{"formula": "Sc5Te4Se4", "sg": "P-1, no. 2", "xc": "DFT-r2SCAN", "compression modulus [GPa]": 39}
{"formula": "Ta2Si2C5", "sg": "P-3m1, no. 164", "xc": "DFT-r2SCAN", "compression modulus [GPa]": 258}
{"formula": "Ba4Sr4Bi3SbTe2", "sg": "C2, no. 5", "xc": "r2SCAN+rVV10", "compression modulus [GPa]": 31}
{"formula": "Pt2CuAl", "sg": "P4/mmm", "xc": "DFT-r2SCAN", "compression modulus [GPa]": 208}
{"formula": "Mn4Co4Rh4SnSb3", "sg": "Cmmm, no. 65", "xc": "DFT-r2SCAN", "compression modulus [GPa]": 175}
{"formula": "Mg2Tc(BF4)6", "sg": "P-1, no. 2", "xc": "r2SCAN+rVV10", "compression modulus [GPa]": 29}
{"formula": "V4O9", "sg": "C2/c, no. 15", "xc": "r2SCAN+U", "compression modulus [GPa]": 42}
{"formula": "NaLi2Ba3Lu2YO9", "sg": "C2221", "xc": "r2SCAN+rVV10", "compression modulus [GPa]": 100}
{"formula": "InW3Te3", "sg": "P6_3/m, no. 176", "xc": "r2SCAN+rVV10", "compression modulus [GPa]": 44}
{"formula": "gold (Au)", "sg": "P6_3/mmc, no. 194", "xc": "r2SCAN+rVV10", "compression modulus [GPa]": 167, "experiment": "Au (Fm-3m): bulk modulus = 173 GPa"}
{"formula": "Zr6Fe9Al2Si", "sg": "P63/mcm", "xc": "DFT-r2SCAN", "compression modulus [GPa]": 134}
{"formula": "WSiO5", "sg": "P4/n, no. 85", "xc": "DFT-r2SCAN", "compression modulus [GPa]": 51}
{"formula": "Li4HgCdSn2S8", "sg": "P1, no. 1", "xc": "r2SCAN+rVV10", "compression modulus [GPa]": 27}
{"formula": "Ca2SnGeS4", "sg": "P3_1, no. 144", "xc": "DFT-r2SCAN", "compression modulus [GPa]": 49}
{"formula": "Li29Zn2O(CN2)15(NH2)", "sg": "Cm, no. 8", "xc": "DFT-r2SCAN", "compression modulus [GPa]": 49}
{"formula": "LiCo2Al", "sg": "I4/mmm", "xc": "DFT-r2SCAN", "compression modulus [GPa]": 119}
{"formula": "NaWO3", "sg": "P-1", "xc": "DFT-r2SCAN", "compression modulus [GPa]": 134}
{"formula": "TaNb2O6", "sg": "P4_2/mnm, no. 136", "xc": "DFT-PBEsol", "compression modulus [GPa]": 244}
{"formula": "LiPaO3", "sg": "Cmcm, no. 63", "xc": "r2SCAN+rVV10", "compression modulus [GPa]": 142}
{"formula": "Zn4N2ClF", "sg": "I-42m, no. 121", "xc": "r2SCAN+rVV10", "compression modulus [GPa]": 95}
{"formula": "Ge11As9", "sg": "Pnnm, no. 58", "xc": "DFT-r2SCAN", "compression modulus [GPa]": 8}
{"formula": "TiNb10VB24", "sg": "P-3m1", "xc": "DFT-r2SCAN", "compression modulus [GPa]": 283}
{"formula": "La10Al2N5", "sg": "P4/mmm, no. 123", "xc": "DFT-PBEsol", "compression modulus [GPa]": 78}
{"formula": "Cs2Mo3Te4", "sg": "Pm-3m", "xc": "DFT-r2SCAN", "compression modulus [GPa]": 16}
{"formula": "Zn3InAl5Se12", "sg": "C2, no. 5", "xc": "r2SCAN+rVV10", "compression modulus [GPa]": 46}
{"formula": "MgCdZn2S4", "sg": "I-4", "xc": "DFT-r2SCAN", "compression modulus [GPa]": 69}
{"formula": "W9Au6Si16", "sg": "I4/mmm, no. 139", "xc": "DFT-r2SCAN", "compression modulus [GPa]": 209}
{"formula": "UV2O7(SeO3)", "sg": "P-1", "xc": "r2SCAN+rVV10", "compression modulus [GPa]": 40}
{"formula": "tetragonal yttrium oxychloride", "xc": "r2SCAN+rVV10", "compression modulus [GPa]": 88}
{"formula": "Y3InS6", "sg": "Ia-3, no. 206", "xc": "DFT-r2SCAN", "compression modulus [GPa]": 69}
{"formula": "Ba2Hf3O8", "sg": "C2/m, no. 12", "xc": "DFT-r2SCAN", "compression modulus [GPa]": 112}
{"formula": "Ta2CSe", "sg": "P4/nmm", "xc": "DFT-r2SCAN", "compression modulus [GPa]": 78}